DFT results

## rhombohedral Li1 O6 Rb1 Ta2 (R3m)
HSE06@PBE results
calculated smallest direct gap: 4.381 eV

## rhombohedral Cd4 K1 P3 (R-3m), (0001) biaxial strain, ε = -3%
GGA-PBEsol results
energy relative to the unstrained cell: 17.35 meV/atom
mean in-plane stress, positive in tension: -4.124 GPa

## S2 W1, atomically thin sheet, +3% equibiaxial in-plane strain
GGA-PBEsol results
work function: 5.71 eV

## 4H-SiC (P63mc), (10-10) biaxial strain, ε = +1%
PBE0@PBE results
calculated band gap: 3.64 eV
experiment: unstrained SiC (4H, P63mc): band gap 3.2 eV (300 K)

## GaSbSeTe2 (Imm2), +0.5% uniaxial strain along [001]
GGA-PBEsol results
longest distance from Ga to its first shell of neighbours: 2.998 Å
mean transverse strain: -0.160 %

## monoclinic Li1 Mo2 Na1 O4 (C2/m)
GGA-PBE results
remark: doubtful
density of states within about 0.2 eV of the Fermi level: 0.113 states/eV per atom

## rhombohedral Cd1 Ge1 Mg1 O6 Sn1 (R3), (0001) biaxial strain, ε = -1.5%
GGA-PBEsol results
mean electron effective mass: 0.24 electron masses

## orthorhombic Fe1 Ir1 Ni2 (Pmm2)
GGA-PBE results
volume: 12.1 Å³ per atom

## cubic perovskite SrVO3, AFM, alternating (001) planes
GGA-PBE results
remark: doubtful
net magnetic moment: 0.00 μB per atom

## orthorhombic Bi1 Sb1 Te3 (Immm)
GGA-PBE results
formation energy: -0.04 eV per atom

## orthorhombic Au1 Sn2 Zn2 (Ccc2), +1.5% axial strain along [010] at fixed cross-section
PBE+D3(BJ) results
density of states within about 0.2 eV of the Fermi level: 0.392 states/eV per atom

## tetragonal Ba2 Fe1 Hg1 S4 (P4/mmm), (110) biaxial strain, ε = -0.5%
GGA-PBEsol results
lattice constant a: 4.535 Å
lattice constant c: 10.54 Å
density: 5.053 g/cm³
mean distance to the nearest neighbour: 2.512 Å
shortest distance from S to its first shell of neighbours: 2.268 Å
longest distance from S to its first shell of neighbours: 2.363 Å

## orthorhombic Cr2 Ga6 Ti1 (C222)
GGA-PBE results
formation energy: 0.00 eV per atom

## orthorhombic Mo1 O9 Te2 (Cmmm)
GGA-PBEsol results
mean electron effective mass: 0.37 electron masses

## trigonal Ga1 Li1 S2 (P3m1)
SevenNet-l3i5 (machine-learned potential) results
volume: 22.1 Å³ per atom
experiment: Ga1 Li1 S2 (Pna21): volume 19.90 Å³/atom (diffraction)

## orthorhombic Nb1 S4 Ti1 (Cmmm)
GFN1-xTB (tight binding) results
lowest optical phonon at the zone centre (negative if imaginary): -27.24 cm⁻¹

## trigonal Cu1 In1 P2 Se6 (P-31c), +1.5% biaxial strain parallel to (0001), zero out-of-plane strain
PBE+D3(BJ) results
mean distance to the nearest neighbour: 2.325 Å
shortest distance from Se to its first shell of neighbours: 2.221 Å
longest distance from Se to its first shell of neighbours: 2.221 Å

## cubic Li1 Na1 O1 (F-43m)
GW (G0W0 from PBE) results
calculated band gap: 4.89 eV

## trigonal Pb1 Si1 Sn1 (P3m1)
PET-OMAD-S (machine-learned potential) results
volume: 26.3 Å³ per atom

## K2CuPCl6 (Fm-3m)
GGA-PBEsol results
lowest optical phonon at the zone centre (negative if imaginary): -29.25 cm⁻¹

## FeSi-type RuSi (P213)
GGA-PBE results
remark: doubtful
elastic constant C11: 294.2 GPa
elastic constant C12: 164.9 GPa
Poisson's ratio (Hill average): 0.292
longitudinal speed of sound in a polycrystal: 6.506 km/s

## CsLuF4 (R-3m)
GGA-PBEsol results
remark: doubtful
volume: 17.1 Å³ per atom

## orthorhombic Al1 Bi1 Ga1 N1 (Pmm2)
GGA-PBE results
remark: without LO-TO splitting
highest zone-center phonon frequency: 710 cm⁻¹

## HfSi4CGe4 (R3m), at 2.5 GPa
rev-vdW-DF2 results
density of states within about 0.2 eV of the Fermi level: 0.510 states/eV per atom

## tetragonal ordered AlAs0.5P0.5 (P-4m2), -1.5% strain applied along the [001] axis
DFT-LDA results
volume: 21.1 Å³ per atom

## Heusler TiFe2Sn (Fm-3m), (001) biaxial strain, ε = -1%
GGA-PBE results
remark: doubtful
density of states within about 0.2 eV of the Fermi level: 0.113 states/eV per atom

## Ga1 S1, atomically thin sheet, +3% equibiaxial in-plane strain
GGA-PBE results
remark: without LO-TO splitting
highest zone-center phonon frequency: 330 cm⁻¹

## orthorhombic Pd1 S1 Se1 (Pca21), (010) biaxial strain, ε = +3%
rev-vdW-DF2 results
lattice constant a: 5.855 Å
lattice constant b: 6.726 Å
lattice constant c: 5.946 Å
density: 6.168 g/cm³
mean distance to the nearest neighbour: 2.316 Å
shortest distance from S to its first shell of neighbours: 2.267 Å

## WMoS3Se (P3m1), -0.75% biaxial strain in the (0001) plane
GFN1-xTB (tight binding) results
remark: doubtful: it relaxed to a cell whose proportions differ from the given one's by over 8%
volume: 17.5 Å³ per atom

## LaMn2PbO6 (R32)
PBE+U results
lattice constant a: 5.594 Å
lattice constant c: 13.48 Å

## S2 Ta1, atomically thin sheet
DFT-LDA results
density of states within about 0.2 eV of the Fermi level: 0.745 states/eV per atom

## monoclinic Al3 Ga1 In2 N6 (Cm), (001) biaxial strain, ε = -0.75%
PET-MAD-S 1.6 (machine-learned potential) results
energy relative to the unstrained cell: 1.392 meV/atom
mean in-plane stress, positive in tension: -2.506 GPa